Ba5In in P4/mmm, No. 123 / HSE12s / density of states within about 0.4 eV of the Fermi level 1.320 states/eV per atom
CoMnSi2 in P4/mmm, No. 123 / DFT-r2SCAN / density of states within about 0.4 eV of the Fermi level 0.266 states/eV per atom
ordered Ta0.5Nb0.5Pd2 in C2/m, No. 12 / DFT-r2SCAN / density of states within about 0.4 eV of the Fermi level 0.595 states/eV per atom / highest zone-centre vibration of the computed cell 212.4 cm⁻¹ / energy of mixing from TaPd2 and NbPd2 in the Immm structure 1.360 meV/atom
Bi2Ge3SeTe5 in R3m, No. 160 / vdW-DF3-opt1 / density of states within about 0.4 eV of the Fermi level 0.283 states/eV per atom
Hf4AgCu in P4/mmm / vdW-DF-cx / density of states within about 0.4 eV of the Fermi level 0.575 states/eV per atom
Sc2RuAg2 in I4/mmm / N12 / density of states within about 0.4 eV of the Fermi level 0.425 states/eV per atom
Pd2SO in Fmmm / DFT-PBEsol / density of states within about 0.4 eV of the Fermi level 0.302 states/eV per atom / shear modulus (Hill average) 23.02 GPa / Young's modulus (Hill average) 65.36 GPa / highest zone-centre vibration of the computed cell 486.4 cm⁻¹ / energy of mixing from PdO and PdS in the P42/mmc structure 72.54 meV/atom / Poisson's ratio (Hill average) 0.420
CdTi2 in C2/m, No. 12 / DFT-r2SCAN (remark: doubtful: the average over energy may be far from the value at the Fermi level itself, and can even change the other way) / density of states within about 0.4 eV of the Fermi level 0.672 states/eV per atom
GaNVZr2 in Cmc2_1, No. 36 / DFT-PBEsol / density of states within about 0.4 eV of the Fermi level 0.593 states/eV per atom / shear modulus (Hill average) 93.63 GPa / Young's modulus (Hill average) 235.1 GPa / highest zone-centre vibration of the computed cell 587.3 cm⁻¹ / energy of mixing from Zr3GaN and V3GaN in the Cmcm structure 81.86 meV/atom / Poisson's ratio (Hill average) 0.256
SnV in I4/mmm, No. 139 / DFT-PBEsol / density of states within about 0.4 eV of the Fermi level 0.722 states/eV per atom
Ni3O4 in Cmmm, No. 65 / r2SCAN+rVV10 (remark: not the ground state; doubtful) / density of states within about 0.4 eV of the Fermi level 0.822 states/eV per atom
ordered Hf0.5Zr0.5PtSe2Te2 in C2/m, No. 12 / rVV10 / density of states within about 0.4 eV of the Fermi level 0.268 states/eV per atom / shear modulus (Hill average) 24.72 GPa / Young's modulus (Hill average) 61.65 GPa / highest zone-centre vibration of the computed cell 208.8 cm⁻¹ / energy of mixing from HfPtSe2Te2 and ZrPtSe2Te2 in the P-3m1 structure 0.139 meV/atom / Poisson's ratio (Hill average) 0.247
ordered Ba0.5Sr0.5LaAu4 in Immm, No. 71 / r2SCAN+D3(BJ)-ATM / density of states within about 0.4 eV of the Fermi level 0.546 states/eV per atom
CdZnZr in P4/nmm, No. 129 / DFT-HSE06 / density of states within about 0.4 eV of the Fermi level 0.428 states/eV per atom
Cl6La5Y in Cm, No. 8 / rVV10 / density of states within about 0.4 eV of the Fermi level 0.939 states/eV per atom / shear modulus (Hill average) 9.60 GPa / Young's modulus (Hill average) 25.35 GPa / highest zone-centre vibration of the computed cell 241.1 cm⁻¹ / energy of mixing from YCl and LaCl in the R-3m structure -13.74 meV/atom / Poisson's ratio (Hill average) 0.320
Ge7PbY4 in Cm, No. 8 / DFT-r2SCAN (remark: doubtful) / density of states within about 0.4 eV of the Fermi level 0.396 states/eV per atom
LiIrNiGa in Imm2 / DFT-r2SCAN / density of states within about 0.4 eV of the Fermi level 0.331 states/eV per atom / highest zone-centre vibration of the computed cell 475.5 cm⁻¹
HgSeSnTe in P3m1, No. 156, on the lattice of HgZnSeTe / MS-PBEl / density of states within about 0.4 eV of the Fermi level 0.218 states/eV per atom
Hf2InN2 in P2/m, No. 10 / SCAN+rVV10 / density of states within about 0.4 eV of the Fermi level 0.262 states/eV per atom
BiGeIn in Cm, No. 8 / DFT-HSE06 / density of states within about 0.4 eV of the Fermi level 0.450 states/eV per atom
ferric arsenate in I4_1md, No. 109 / vdW-DF-C09 / density of states within about 0.4 eV of the Fermi level 0.265 states/eV per atom / spin polarisation near the Fermi level -61.95 % / largest spin moment on one atom 0.857 μB [observed: FeAsO4 (P21/c): ordered moment = 4.01 μB (for Fe, 4.2 K, time-of-flight neutron powder diffraction)]
Cr2MnMo in R-3m, No. 166 / DFT-PBEsol (remark: doubtful) / density of states within about 0.4 eV of the Fermi level 1.350 states/eV per atom / spin polarisation near the Fermi level 16.00 % / shear modulus (Hill average) 117.0 GPa / Young's modulus (Hill average) 296.6 GPa / elastic constant C11 363.0 GPa / elastic constant C12 131.2 GPa
Al6CoIr2Ti3 in Cmmm, No. 65, at 20 GPa / rev-vdW-DF2 / density of states within about 0.4 eV of the Fermi level 0.588 states/eV per atom
zirconium digermanide in P2_1/m, No. 11 / HISS+SOC / density of states within about 0.4 eV of the Fermi level 0.233 states/eV per atom